Computed values

[r2SCAN] ordered Cd₀.₂₅Hg₀.₇₅S (space group R3m), +1.6% [1-100] uniaxial strain: a = 4.233 Å, c = 40.84 Å, theoretical density = 6.704 g/cc, ⟨d_NN⟩ = 2.564 Å, shortest Hg–neighbor distance in the first coordination shell = 2.569 Å, longest Hg bond length in the first coordination shell = 2.578 Å
[r2SCAN+rVV10] MoSn₂S₄Se₂ (space group C2/m), +1% (001) biaxial strain: a = 19.67 Å, unit-cell parameter b = 3.631 Å, c = 5.836 Å, theoretical density = 4.935 g/cc, ⟨d_NN⟩ = 2.543 Å, shortest Se–neighbor distance in the first coordination shell = 2.605 Å
[r2SCAN] NbNiGe (space group Pnma), -2% (001) biaxial strain: a = 6.168 Å, unit-cell parameter b = 3.679 Å, c = 7.314 Å, theoretical density = 8.972 g/cc, ⟨d_NN⟩ = 2.438 Å, shortest Nb–neighbor distance in the first coordination shell = 2.654 Å
[r2SCAN+D3(BJ)] C₁₀H₈N₂S (space group P-1): a = 5.575 Å, c = 10.29 Å, theoretical density = 1.482 g/cc, ⟨d_NN⟩ = 1.169 Å, shortest H–neighbor distance in the first coordination shell = 1.079 Å, longest H bond length in the first coordination shell = 1.087 Å; vs experiment: a = 5.628, b = 8.359, c = 10.3 Å (120 K, X-ray diffraction, on the paper's own axes)
[PBEsol] MgMoF₆ (space group R-3): a = 5.552 Å, c = 13.62 Å, theoretical density = 3.210 g/cc, ⟨d_NN⟩ = 1.954 Å
[r2SCAN] ordered Sr₂.₅Ca₀.₅Cd₂ (space group P4/mmm), +2% (001) biaxial strain: a = 4.134 Å, c = 21.63 Å, theoretical density = 4.168 g/cc, ⟨d_NN⟩ = 3.571 Å, shortest Ca–neighbor distance in the first coordination shell = 4.134 Å, longest Ca bond length in the first coordination shell = 4.147 Å
[r2SCAN] PdAg6 (space group R-3m), at 10 GPa: a = 4.474 Å, c = 19.19 Å, theoretical density = 11.29 g/cc, ⟨d_NN⟩ = 2.726 Å, mean distance between the palladium site and the 8 closest atoms = 2.737 Å
[r2SCAN] CaLaSe₂ (space group P4/mmm), -1.5% (001) biaxial strain: a = 4.201 Å, c = 6.067 Å, theoretical density = 5.225 g/cc, ⟨d_NN⟩ = 2.971 Å, shortest Ca–neighbor distance in the first coordination shell = 2.971 Å, longest Ca bond length in the first coordination shell = 3.034 Å
[r2SCAN] Cu₃Ag₃In₂ (space group R-3m): a = 5.729 Å, c = 13.72 Å, theoretical density = 9.503 g/cc, ⟨d_NN⟩ = 2.822 Å, shortest Cu–neighbor distance in the first coordination shell = 2.822 Å, longest Cu bond length in the first coordination shell = 2.864 Å
[r2SCAN] Ti5Nb (space group Amm2), -2% uniaxial strain along [001]: a = 4.415 Å, unit-cell parameter b = 3.316 Å, c = 14.19 Å, theoretical density = 5.311 g/cc, ⟨d_NN⟩ = 2.801 Å, shortest Nb–neighbor distance in the first coordination shell = 2.793 Å
[r2SCAN] AgCuIn₂Te₄ (space group I-42m): a = 6.368 Å, c = 12.66 Å, theoretical density = 5.897 g/cc, ⟨d_NN⟩ = 2.667 Å
[HSE06] Te (space group P3121), +1.2% uniaxial strain along [0001]: a = 4.612 Å, c = 5.871 Å, theoretical density = 5.877 g/cc, ⟨d_NN⟩ = 2.801 Å, shortest Te–neighbor distance in the first coordination shell = 2.801 Å, longest Te bond length in the first coordination shell = 2.801 Å; vs experiment: unstrained Te (hexagonal (trigonal symmetry), P3121): density = 6.24 g/cm³ (298 K); unstrained Te (hexagonal, P3121): a = 4.457, c = 5.927 Å
[r2SCAN] ordered Hf₀.₅Ti₀.₅NiGe₂ (space group P4mm): a = 3.746 Å, c = 8.631 Å, theoretical density = 8.696 g/cc, ⟨d_NN⟩ = 2.533 Å
[PBEsol] Fe₂AgAl₃ (space group P4/mmm): a = 2.859 Å, c = 9.492 Å, theoretical density = 6.433 g/cc, ⟨d_NN⟩ = 2.502 Å
[r2SCAN] GeMg₄O₅ (space group I4/mmm), under 20 GPa: a = 2.963 Å, c = 20.95 Å, theoretical density = 4.511 g/cc, ⟨d_NN⟩ = 2.022 Å, shortest Mg–neighbor distance in the first coordination shell = 1.990 Å, longest Mg bond length in the first coordination shell = 2.196 Å
[r2SCAN] Rb₃NiO₂ (space group P4₂/mnm): a = 6.305 Å, c = 7.260 Å, theoretical density = 3.994 g/cc, ⟨d_NN⟩ = 2.301 Å, shortest O–neighbor distance in the first coordination shell = 1.761 Å, longest O bond length in the first coordination shell = 1.761 Å
[r2SCAN+D3(BJ)] V₂Se (space group P4/nmm), +0.8% [001] uniaxial strain: a = 3.129 Å, c = 9.563 Å, theoretical density = 6.416 g/cc, ⟨d_NN⟩ = 2.537 Å, shortest Se–neighbor distance in the first coordination shell = 2.504 Å, longest Se bond length in the first coordination shell = 2.626 Å
[r2SCAN] WMnFeGa (space group P4₂22): a = 5.855 Å, c = 5.839 Å, theoretical density = 12.09 g/cc, ⟨d_NN⟩ = 2.522 Å, shortest Mn–neighbor distance in the first coordination shell = 2.504 Å, longest Mn bond length in the first coordination shell = 2.562 Å
[PBEsol] AuSn₄InSb₄ (space group P2), under 1.5 GPa: a = 6.548 Å, unit-cell parameter b = 6.472 Å, c = 6.580 Å, theoretical density = 8.193 g/cc, ⟨d_NN⟩ = 2.904 Å, shortest Au–neighbor distance in the first coordination shell = 2.864 Å
[r2SCAN] PdAu₃Ga₆ (space group P3m1), under 4 GPa: a = 3.965 Å, c = 12.98 Å, theoretical density = 10.48 g/cc, ⟨d_NN⟩ = 2.561 Å, shortest Pd–neighbor distance in the first coordination shell = 2.504 Å, longest Pd bond length in the first coordination shell = 2.709 Å
[PBEsol] CrAu₃ (space group P6₃/mmc), parallel spins: a = 5.681 Å, c = 4.709 Å, theoretical density = 16.22 g/cc, ⟨d_NN⟩ = 2.819 Å
[r2SCAN] NiCuF₆ (space group R-3) (remark: doubtful): a = 4.794 Å, c = 13.00 Å, theoretical density = 4.548 g/cc, ⟨d_NN⟩ = 1.840 Å
[r2SCAN] Ti₂Ta₃V₃ (space group Immm), under 5 GPa: a = 3.147 Å, unit-cell parameter b = 4.402 Å, c = 18.07 Å, theoretical density = 10.50 g/cc, ⟨d_NN⟩ = 2.678 Å, shortest V–neighbor distance in the first coordination shell = 2.660 Å
[r2SCAN] Fe₅Ge₂ (space group C2/m), FM spin arrangement: a = 8.451 Å, unit-cell parameter b = 3.193 Å, c = 6.480 Å, theoretical density = 8.081 g/cc, ⟨d_NN⟩ = 2.508 Å, lattice angle β of the conventional cell = 93.99 °
[r2SCAN] Sr₄AgCu₃ (space group Pmm2), -0.5% [100] uniaxial strain: a = 4.432 Å, unit-cell parameter b = 4.510 Å, c = 11.65 Å, theoretical density = 4.626 g/cc, ⟨d_NN⟩ = 2.895 Å, shortest Cu–neighbor distance in the first coordination shell = 2.537 Å
[HSE06+D3] C₁₄H₂₄Si₂ (space group C2/m), under 1 GPa: a = 13.56 Å, unit-cell parameter b = 10.25 Å, c = 5.435 Å, theoretical density = 1.144 g/cc, ⟨d_NN⟩ = 1.131 Å, shortest C–neighbor distance in the first coordination shell = 1.081 Å; vs experiment: C14H24Si2 (C2/m): a = 14.083, b = 10.649, c = 5.723 Å (single crystal, 173 K, single-crystal X-ray diffraction, on the paper's own axes)
[PBEsol] WFe₂Ni (space group P4/mmm): a = 3.608 Å, c = 3.515 Å, theoretical density = 12.85 g/cc, ⟨d_NN⟩ = 2.519 Å
[r2SCAN] ordered In₀.₅Al₀.₅Sb (space group R3m), +1% (0001) biaxial strain: a = 4.546 Å, c = 21.95 Å, theoretical density = 4.885 g/cc, ⟨d_NN⟩ = 2.724 Å, shortest Al–neighbor distance in the first coordination shell = 2.671 Å, longest Al bond length in the first coordination shell = 2.745 Å
[r2SCAN] SnTiSe₄ (space group P-42c), under 4.5 GPa: a = 5.439 Å, c = 10.48 Å, theoretical density = 5.168 g/cc, ⟨d_NN⟩ = 2.403 Å, shortest Se–neighbor distance in the first coordination shell = 2.380 Å, longest Se bond length in the first coordination shell = 2.518 Å
[r2SCAN] Mo₂AlN (space group P6₃/mmc), +1% (11-20) biaxial strain: a = 2.847 Å, c = 14.81 Å, theoretical density = 7.516 g/cc, ⟨d_NN⟩ = 2.316 Å, shortest N–neighbor distance in the first coordination shell = 2.156 Å, longest N bond length in the first coordination shell = 2.175 Å
[PBEsol] Ni₄CuSn (space group C2/m): a = 8.072 Å, unit-cell parameter b = 3.587 Å, c = 5.215 Å, theoretical density = 9.666 g/cc, ⟨d_NN⟩ = 2.493 Å, lattice angle β of the conventional cell = 108.4 °
[r2SCAN] Be₂Zn₃S₅ (space group R3m), under 2.5 GPa: a = 3.630 Å, c = 44.80 Å, theoretical density = 3.649 g/cc, ⟨d_NN⟩ = 2.187 Å, shortest Zn–neighbor distance in the first coordination shell = 2.270 Å, longest Zn bond length in the first coordination shell = 2.300 Å